Simulation summary

According to rev-vdW-DF2, orthorhombic Al2B3N4As (space group Imm2) has a volume of 10 Å³/atom.

At the MACE-MPA-0 (machine-learned potential) level, orthorhombic NbAlF5 (space group Immm) (remark: without LO-TO splitting) shows a highest zone-center phonon of 666 cm-1.

According to LDA, tetragonal Re2IrNi3Ga2 (space group P-4m2) has an elastic constant C33 of 353.5 GPa, an elastic constant C44 of 103.1 GPa and a Poisson's ratio (Hill average) of 0.384.

At the r²SCAN level, Mn3N2 (space group I4/mmm) shows a density of states within about 0.2 eV of the Fermi level of 0.615 states/eV per atom, a spin polarisation near the Fermi level of 5.37 % and a largest spin moment on one atom of 3.013 μB. Experiment gives it an ordered moment of 3.4 μB (for Mn, 11 K, neutron powder diffraction).

According to PBEsol+DMFT, monoclinic YCoNi3Sn6 (space group Cm) (-3% equibiaxial strain in (001)) has a largest lasting moment of a d shell in the paramagnet of 0.142 μB, a largest instantaneous moment of a d shell of 1.328 μB and a mass enhancement of the quasiparticles of 1.185.

According to HSE06, cubic NbRh2 (space group Fd-3m) has a bulk modulus of 266 GPa.

According to r²SCAN, trigonal Cs2RuF6 (space group P-3m1) has a magnetic moment of 0.2 μB/atom.

At the r²SCAN level, tetragonal Pd8CuAuIn6 (space group I4/mmm) (-0.5% uniaxial strain parallel to [100]) shows a density of states within about 0.4 eV of the Fermi level of 0.327 states/eV per atom, an energy relative to the unstrained cell of 0.062 meV/atom and a uniaxial stress, positive in tension of -0.408 GPa.

According to LAK, tetragonal Ti2Zr2O (space group P4/mmm) (-1.6% equibiaxial strain in (110)) has a density of states within about 0.2 eV of the Fermi level of 0.997 states/eV per atom, an energy relative to the unstrained cell of 8.067 meV/atom and a mean in-plane stress, positive in tension of -4.369 GPa.

According to r²SCAN+D3(BJ), trigonal Hf3Ti2Se9Te (space group P3m1) (-4.5% uniaxial strain parallel to [11-20]) has a lattice constant a of 3.677 Å, a lattice constant c of 31.24 Å, a density of 6.867 g/cm³, a mean distance to the nearest neighbour of 2.607 Å, a shortest distance from Te to its first shell of neighbours of 2.770 Å and a longest distance from Te to its first shell of neighbours of 2.805 Å.

At the MACE-MPA-0 (machine-learned potential) level, monoclinic Ti3N2O (space group C2/m) shows a bulk modulus of 217 GPa.

According to PBEsol, tetragonal hafnium germanate (space group I-4m2) (remark: without LO-TO splitting) has a highest zone-center phonon of 733 cm-1.

According to r²SCAN+SOC, monoclinic iridium monosilicide (space group P2_1/c) (-1.2% equibiaxial strain in (001)) has a density of states within about 0.2 eV of the Fermi level of 0.102 states/eV per atom.

At the AM05 level, SrCuTiH6 (space group F-43m) (remark: doubtful: it includes the strain energy of another functional's geometry) shows a formation energy of 0.0 eV/atom.

According to PBEsol, In5PSb4 (space group I-4) (at 3 GPa) has a bulk modulus of 60 GPa.

According to SCAN, LuAgS2 (space group I41md) (at 1.5 GPa) has a calculated band gap of 1.2 eV.

According to HSEsol, double perovskite La2FeCoO6 (space group R-3) has an onset of strong absorption (10 per μm) of 3.529 eV, a reflectance at 589 nm of 18.73 %, a refractive index at 589 nm of 2.526, an extinction coefficient at 589 nm of 0.000, a refractive index at 193 nm of 1.943 and an extinction coefficient at 193 nm of 0.778.

According to GW (G0W0 from r²SCAN), rhombohedral CsBiS2 (space group R3m) has a calculated band gap of 2.1 eV. Experiment gives CsBiS2 (γ) a band gap of 1.1 eV.

According to PET-OMat-S (machine-learned potential), Nb5VCoAg (space group Pmm2) has a formation energy of 0.1 eV/atom.

According to DSH, fcc Ar (space group Fm-3m) (+1.6% biaxial strain in the (111) plane) (remark: doubtful: the differences between the cells may be largely numerical noise or rounding) has a calculated smallest direct gap of 14.76 eV. In the lab, unstrained Ar (Fm-3m) shows a band gap of 14.2 eV (exciton series limit in absorption and reflection).

At the HSE06+D3(BJ) level, C18H4Cl4As4S4 (space group P-1) (remark: doubtful) shows a hole mass (harmonic mean over directions) of 2.372 m_e.

According to PBEsol, Zr2N2Te (space group P-3m1) (+1.5% uniaxial strain along [11-20]) has a density of states within about 0.2 eV of the Fermi level of 0.137 states/eV per atom, an energy relative to the unstrained cell of 1.876 meV/atom and a uniaxial stress, positive in tension of 2.464 GPa.

According to r²SCAN, rhombohedral MoCo3Si4 (space group R3) (+0.5% equibiaxial strain in (0001)) has a strain normal to the (0001) plane of -0.403 %.

According to PBEsol, orthorhombic BaSrCuP2 (space group Cmc2_1) has a density of states within about 0.2 eV of the Fermi level of 0.610 states/eV per atom.

According to HSE06, tetragonal Hg4MnSe4Te (space group I-4) has a largest spin moment on one atom of 4.560 μB.

According to MS0, cubic lanthanum hexaboride (space group Pm-3m) (in the unit cell of CaB6) has a calculated band gap of 0.0 eV.

According to PBEsol, orthorhombic Mg2Gd3In (space group Cmmm) has a lattice constant a of 5.283 Å, a lattice constant b of 15.88 Å, a lattice constant c of 3.809 Å, a density of 6.598 g/cm³ and a mean distance to the nearest neighbour of 3.240 Å.

At the HSE06 level, orthorhombic Hf5ZrMnMg5 (space group Imm2) (remark: doubtful: it includes the strain energy of another functional's geometry) shows a formation energy of 0.3 eV/atom.

According to AM05, hexagonal MnPt3 (space group P6_3/mmc) has a density of states within about 0.2 eV of the Fermi level of 1.002 states/eV per atom, a spin polarisation near the Fermi level of 17.47 % and a largest spin moment on one atom of 3.643 μB. As measured, MnPt3 (Pm-3m) has an ordered moment of 3.6 μB (for Mn, 77 K, neutron diffraction with magnetization).

According to HSE06, orthorhombic Bi2TeO6 (space group Cmce) (-3% equibiaxial strain in (100)) has a calculated band gap of 2.9 eV.

According to PBEsol, trigonal Pt2Co5Ni3 (space group P3m1) has a formation energy of 0.0 eV/atom.

According to PET-MAD-S 1.6 (machine-learned potential), trigonal Cd5HgSSe5 (space group P3m1) has a formation energy of -0.7 eV/atom.